Calculations on NaSbO3 (Cmcm) (-1% uniaxial strain along [010]) with HSE06@PBE yield a calculated band-gap energy of 2.59 eV. In experiments on unstrained NaSbO3 (ilmenite, R-3), the band gap is 3.6 eV.

With HSE06, we obtain for D8m pentatungsten trisilicide (biaxially strained by +1.6% in the (110) plane, cell otherwise fixed) a calculated band-gap energy of 0.00 eV. When unstrained W5Si3 (I4/mcm) is measured, the band gap is 0 eV (a metal, no gap).

Calculations on beta-tungsten monoboride with AM05 yield a calculated band-gap energy of 0.00 eV. Experiment gives it a band gap of 0 eV (β, orthorhombic Bf CrB-type, metallic, no gap).

Calculations on Li3N (P6/mmm) (+2% biaxial strain in the (0001) plane, other dimensions held) with GW (G₀W₀@PBE) yield a calculated band-gap energy of 1.71 eV. Experiment gives unstrained Li3N (P6/mmm) a band gap of 2.2 eV (300 K).

With r2SCAN+D4, we obtain for TeI4 (tellurium tetraiodide) (I4_1/amd) (under biaxial strain of +1.2% in the (001) plane) a calculated band-gap energy of 2.05 eV.

With PBEsol, we obtain for Fe1 Mn3 Nb4 (Pmmm) a calculated band-gap energy of 0.00 eV.

Calculations on InGa5P2Sb4 (P3m1) (at 4 GPa) with SCAN0 (remark: doubtful) yield a calculated band-gap energy of 0.47 eV.

With HSE06, we obtain for K2 S7 Se1 Sn4 (P1) (biaxially strained by +3% in the (010) plane, cell otherwise fixed) a calculated band-gap energy of 2.52 eV.

With HISS, we obtain for CeS2 (cerium disulfide) (P4/nmm) a calculated band-gap energy of 0.00 eV.

With HSE06, we obtain for Au4 Hf2 Pd3 (C2/m) (uniaxial [010] strain of +2.4%) a calculated band-gap energy of 0.00 eV.

Calculations on Ti2NbN3 (Immm) (-1% biaxial strain in the (010) plane) with r2SCAN yield a calculated band-gap energy of 0.00 eV.

Calculations on Bi1 O3 V1 (Pm-3m) with AM05 (remark: not the ground state) yield a calculated band-gap energy of 0.00 eV.

Calculations on Hf1 Pt1 S6 Sn1 (P3m1) with HSE06+D3(BJ) yield a calculated band-gap energy of 1.51 eV.

Calculations on Ag2 Sr1 Te2 (I4/mmm) with evGW0@r2SCAN yield a calculated band-gap energy of 1.30 eV.

Calculations on SbSc3Se6 (P21/m) with evGW@r2SCAN yield a calculated band-gap energy of 2.04 eV.

Calculations on C14H14N4O6 (P-1) (under an applied pressure of 1.5 GPa) with TPSSh yield a calculated band-gap energy of 2.95 eV.